Computed values

At the r2SCAN+rVV10 level, hexagonal Gd2O2S (space group P-3m1) shows a site magnetic moment (max.) of 6.86 μ_B, a magnetization of 0.00 T and an energy of the lowest non-ferromagnetic order relative to the ferromagnetic state of -6 meV per magnetic atom. In the lab, it shows an ordered moment of 6.78 μB (powder, for Gd, 1.8 K, magnetisation plateau above 12 T).
According to r2SCAN+rVV10, the (112) surface of PrAuSb2 (space group P4/nmm) has a surface energy σ of 0.90 J/m^2.
At the r2SCAN+rVV10 level, Hf3SnO8 (space group P-1, No. 2) shows a D_calc of 9.37 g cm⁻³, a decomposition energy (negative if stable) of 39 meV atom⁻¹ and an E_coh of 7.21 eV/atom.
At the r2SCAN+rVV10 level, neutral V_Cd in MgCdZn2Se4 (space group I-42m, No. 121) (Cd-rich) shows a defect formation enthalpy ΔH_f of 3.86 eV.
According to r2SCAN+rVV10, Y2CuSb4 (space group P-4m2) has a bulk modulus K of 75 GPa.
At the r2SCAN+rVV10 level, BaRh2Bi2 (space group P21/m) shows a net magnetic moment μ of 0.00 μB/atom.
At the DFT-r2SCAN level, the SrCu7P8N16 (102) surface (space group I-4, No. 82) shows a surface energy σ of 0.47 J/m^2.
According to DFT-PBEsol, TiNb4In (space group Cmmm) has a bulk modulus K of 156 GPa.
At the DFT-r2SCAN level, ScNbNi2Sn2 (space group I-42d, No. 122) shows a calculated band gap volume deformation potential of -0.53 eV, a bandgap shift per unit pressure of 4.1 meV per GPa and a calculated dE_g^dir/d ln V of -0.53 eV.
At the r2SCAN+rVV10 level, Ga2Se5 (space group C2, No. 5) shows a V/N of 25.2 Å3/atom.
At the DFT-r2SCAN level, the Cu4Au3Zn (112) surface (space group P4/mmm, No. 123) shows a surface energy σ of 1.14 J/m^2.
According to RPBE, the Hf2Nb2C3 (31-1) surface (space group C2/m, No. 12) has a non-dissociative CO adsorption energy with the RPBE functional of -1.85 eV.